{"formula": "A-type praseodymium(III) oxide", "sg": "P-3m1", "xc": "B3LYP", "remark": "4f levels left out", "calculated Eg^dir [eV]": 5.94}
{"formula": "Ni3Sn-type LaAl3", "sg": "P63/mmc", "xc": "r²SCAN", "cohesive energy [eV/atom]": 4.17}
{"formula": "In2Zn3S6", "sg": "P3m1", "xc": "r²SCAN", "mean atomic volume [A^3/atom]": 22, "observed": "volume = 22.29 Å³/atom (diffraction)"}
{"formula": "BeSO4", "sg": "I-4", "xc": "r2SCAN0", "heat of formation [eV/atom]": -2.0, "observed": "formation enthalpy = -288.05 kcal/mol (α, 298 K)"}
{"formula": "Fe3Si", "sg": "Fm-3m", "xc": "AM05", "aggregate shear modulus [GPa]": 114, "tensile modulus (isotropic) [GPa]": 293, "polycrystalline Poisson's ratio ν": 0.283, "C11 [GPa]": 312, "C12 [GPa]": 181, "C13 [GPa]": 181, "observed": "shear modulus = 88 GPa (experimental value quoted from Rausch and Kayser), Young's modulus = 203.07 GPa, C11 = 234.09 GPa (DO3), C12 = 156 GPa (single crystal, 293 K, ultrasonic)"}
{"formula": "zircon-type europium orthovanadate", "xc": "GGA-PBE", "magnetic moment [μB per atom]": 1.0}
{"formula": "CuCd(SeO3)2", "sg": "P21/c", "xc": "revTPSS", "spin moment per Cu atom [Bohr magnetons]": 0.63}
{"formula": "jeppeite (potassium hexatitanate)", "xc": "GGA-PBE", "heat of formation [eV/atom]": -2.9}